Simulation summary

Task: estimate the MACE-MPA-0 (machine-learned potential) result for Ba2ZrGeO6 [Amm2, #38].
Answer: V/N 14.5 Å3/atom

When BaZrO3 (Pm-3m) is measured, the volume is 14.73 Å³/atom (diffraction).
Q: What does PBEsol give for cubic BaZrO3 (initial space group R3m)?
A: The V/N is 14.6 Å3/atom.

Task: estimate the GFN1-xTB (tight binding) result for PdNi3Si4 [Pm, #6] (remark: doubtful: it relaxed to a cell whose proportions differ from the given one's by over 8%).
Answer: V/N 14.4 Å3/atom

Q: What does MACE-MPA-0 (machine-learned potential) give for MnFePdNi5 [P4/mmm, #123]?
A: The V/N is 12.0 Å3/atom.

When unstrained SnO2 (P42/mnm) is measured, the volume is 11.92 Å³/atom (diffraction).
Q: What does SevenNet-l3i5+D3(BJ) (machine-learned potential) give for rutile SnO2 (uniaxially strained by -2% along [001])?
A: The V/N is 12.3 Å3/atom.

Q: What does PBEsol give for cubic perovskite KNiF3 (remark: not the ground state)?
A: The V/N is 12.8 Å3/atom.

Q: What does PET-MAD-S 1.6 (machine-learned potential) give for ordered Cd0.5Zn0.5WO4 [P2, #3] (+1.6% (100) biaxial strain)?
A: The V/N is 11.9 Å3/atom.

Task: estimate the MACE-MPA-0 (machine-learned potential) result for VMoN2 [Pmm2, #25].
Answer: V/N 9.4 Å3/atom

Q: What does MACE-MPA-0 (machine-learned potential) give for Zr4CAs4 [I4/mmm, #139]?
A: The V/N is 26.4 Å3/atom.

Q: What does EAM (force field) give for Co4AgCu3 [I4/mmm, #139] (uniaxially strained by +2.4% along [001])?
A: The V/N is 12.3 Å3/atom.

Task: estimate the GFN1-xTB (tight binding) result for ordered Sn0.25Si0.25Ge0.5 [Cm, #8] (uniaxially strained by +2% along [100]).
Answer: V/N 25.4 Å3/atom

Q: What does PET-OMAD-S (machine-learned potential) give for VNbCN [P-6m2, #187]?
A: The V/N is 11.4 Å3/atom.

Measurements on SbAs (R-3m) find a volume of 25.35 Å³/atom (diffraction).
Q: What does PBEsol give for SbAs [R3m, #160]?
A: The V/N is 25.0 Å3/atom.

Q: What does MACE-MPA-0 (machine-learned potential) give for CoNi2Si6 [P-3m1, #164]?
A: The V/N is 13.3 Å3/atom.

Q: What does MACE-MPA-0 (machine-learned potential) give for TiTaAlC [P-6m2]?
A: The V/N is 14.1 Å3/atom.

Q: What does PBEsol give for Pb3Ge5 [P3m1]?
A: The V/N is 27.9 Å3/atom.

Q: What does PBEsol give for La2YAl3O9 [Cmmm, #65] (+1.6% (001) biaxial strain)?
A: The V/N is 10.7 Å3/atom.

Q: What does PBEsol give for Re2N3F3 [C2, #5] (uniaxially strained by -0.75% along [001])?
A: The V/N is 12.6 Å3/atom.

Q: What does PET-OMat-S+D3(BJ) (machine-learned potential) give for Sn2PtS5Se [P3m1, #156] (uniaxially strained by -0.5% along [0001])?
A: The V/N is 21.0 Å3/atom.

Task: estimate the PBE result for ZnSiPAs [R3m].
Answer: V/N 21.0 Å3/atom

Q: What does PET-OMat-S (machine-learned potential) give for PbSnSeTe [R3m]?
A: The V/N is 31.6 Å3/atom.

Task: estimate the PBE result for ordered Ge1.5Si1.5N4 [Imm2, #44].
Answer: V/N 9.3 Å3/atom

Task: estimate the PBEsol result for Ag3Cu2NiSn2 [Pmm2, #25] (-0.5% (010) biaxial strain).
Answer: V/N 15.8 Å3/atom

Task: estimate the rVV10 result for ZnSnN2 [P-6m2].
Answer: V/N 15.7 Å3/atom

Q: What does PET-MAD-S 1.6 (machine-learned potential) give for ordered InTe0.75S0.25 [Cmmm, #65]?
A: The V/N is 31.5 Å3/atom.

Task: estimate the MACE-MPA-0 (machine-learned potential) result for ordered Ta0.25Nb0.75As0.25P0.75 [Pmm2, #25] (uniaxially strained by +1.5% along [100]).
Answer: V/N 16.1 Å3/atom

Q: What does PET-OMat-S (machine-learned potential) give for ordered Ta0.5Nb0.5W [C2/m, #12] (C2/m ordered phase, 44% dissimilar pairs)?
A: The V/N is 17.1 Å3/atom.

Task: estimate the WC result for HgZn5Se3Te3 [P3m1, #156].
Answer: V/N 27.0 Å3/atom

Measurements on Cu (Fm-3m) at ambient pressure find a volume of 11.60 Å³/atom (diffraction).
Task: estimate the PBEsol result for Cu (pressure: 12 GPa).
Answer: V/N 10.7 Å3/atom

Q: What does optB88-vdW give for Cd2PCl [P3m1]?
A: The V/N is 28.4 Å3/atom.

Experimentally, InP (F-43m) has a volume of 25.41 Å³/atom (diffraction).
Task: estimate the PET-OMAD-S (machine-learned potential) result for wurtzite InP [P63mc].
Answer: V/N 25.4 Å3/atom

Q: What does optB86b-vdW give for MnFeNi6 [P4/mmm, #123]?
A: The V/N is 10.9 Å3/atom.